First-principles data

[DFT (r2SCAN)] YNi4Ru (Cmmm): largest atomic moment = 1.09 μB, magnetisation = 0.43 T, size of the spin polarisation at Fermi level = 37 %, lead of parallel spins over the best other order = 28 meV per magnetic atom
[DFT (r2SCAN)] Hf2In2N (No. 194): density = 10.68 g/cm³, cohesive energy = 5.36 eV/atom, states at Fermi level = 0.378 per eV per atom
[hybrid DFT (HSE06)] SrSnF6 (No. 163): calculated least direct gap = 7.81 eV
[the study of adsorption in HSE06+D4 (starting from r2SCAN's structures)] CuFeS2(001) (No. 115), slab: large: adsorption energy of CO by HSE06+D4 = -0.04 eV
[DFT (r2SCAN)] YNi4Zn (No. 180): bulk modulus = 151 GPa
[DFT (r2SCAN)] CoOsSiP7(201) (No. 7), non-spin-polarized (remark: may be polar): surface energy = 1.41 J/m2
[DFT (r2SCAN)] Li31MnO8SeCl15 (P4mm): shear modulus = 27 GPa, Young's modulus = 66 GPa
[hybrid DFT (HSE06)] Cu4Si5O12 (No. 82): calculated least direct gap = 4.01 eV, density = 1.95 g/cm³, energy above competing phases = 51 meV/atom
[r2SCANh] Ag3Mg2AsO6 (C2/m): calculated band gap = 2.05 eV
[vdW-DF3-opt2] In3W2Se7 (No. 174): volume = 25.5 Å³/atom
[DFT (r2SCAN)] LiAgCu2HfTe2S2 (No. 35): formation energy = -0.74 eV/atom
[DFT (r2SCAN)] Fe3Si (Pm-3n): mean surface energy of the equilibrium shape = 2.12 J/m², flatness of the equilibrium shape = 1, elongation of the equilibrium shape = 1, sphericity of the equilibrium shape = 0.97, formation energy of a 5 nm particle = -0.028 eV per atom
[the study of a magnetic slab (r2SCAN)] TiFeCo2Sb2 (No. 115): rise of the most magnetic element's moment at the face = -0.04 μB
[DFT (r2SCAN)] Ni5Sn12 (No. 123): density = 7.92 g/cm³, energy above competing phases = 31 meV/atom, cohesive energy = 3.76 eV/atom, states at Fermi level = 0.38 per eV per atom
[DFT (r2SCAN)] α-MnS (No. 225): formation energy = -1.08 eV/atom; vs experiment: formation enthalpy -214 kJ/mol, or -1.11 eV/atom (298 K, thermochemical tables)
[rev-vdW-DF2] La6GeTe5 (No. 164): net magnetic moment = 0.00 μB/atom
[a learned potential (on structures that it relaxed and DFT didn't)] FeSc2AlO6 (No. 146), ion: Cu, by: interstitial, directions: 1: migration barrier for interstitial Cu along the easiest path, by a learned potential = 1.14 eV
[DFT (r2SCAN)] CrIr3(112) (No. 139): adsorption energy of whole H2O in r2SCAN = -0.82 eV
[DFT (r2SCAN)] RbBe2(BO3)F2 (R32), (0001) surface, another cut (remark: may be polar): surface energy = 1.69 J/m2
[r2SCANh] Sr2MgCdAs2Se (No. 160): net magnetic moment = 0.00 μB/atom
[DFT (r2SCAN)] Ta4V12Ge3C12As3 (No. 25): density = 8.02 g/cm³, cohesive energy = 6.38 eV/atom, states at Fermi level = 0.39 per eV per atom
[RPBE] CoTe2 (Pa-3), (100) surface: adsorption energy of C by RPBE = 4.10 eV, adsorption energy of CH3 by RPBE = 1.17 eV, adsorption energy of C less that of CH3 by RPBE = 2.92 eV
[DFT (r2SCAN)] RbMo2O6 (No. 65): volume = 14.5 Å³/atom
[HSE06+D3] CsKBaO2 (No. 19): net magnetic moment = 0.00 μB/atom
[r2SCAN+U] LiMg2AlV4O8 (No. 139), neutral Vac_V defect: change of the net moment by a vacancy = 2.18 μB
[DFT (r2SCAN)] SrAcAlTiO6(001) (No. 129): surface energy = 1.37 J/m2
[hybrid DFT (HSE06)] Ni2Cu2Zn3Sn (No. 115): calculated band gap = 0.00 eV
[DD-r2SCANH with spin-orbit coupling] Ba2(SO4)2·H2O (No. 144): excess of the least direct gap over the band gap by DD-r2SCANH = 0.00 eV
[r2SCAN, against HSE06's band edges] CuZnBeAlTe4 (No. 82), H_i defect: defect's donor level, below the conduction-band bottom = 1.86 eV, defect's acceptor level, above the valence-band top = 0.74 eV, defect's deepest level, from the nearer band edge = 0.74 eV, formation energy of interstitial H⁺ at the valence-band top = 1.26 eV
[hybrid DFT (HSE06)] Na3ScBr6 (No. 14): calculated band gap = 4.58 eV
[DFT (r2SCAN)] PrOsSi (No. 109) (remark: 4f levels left out): calculated band gap = 0.00 eV
[DFT (r2SCAN)] PtAg3(112) (No. 139): work function = 4.73 eV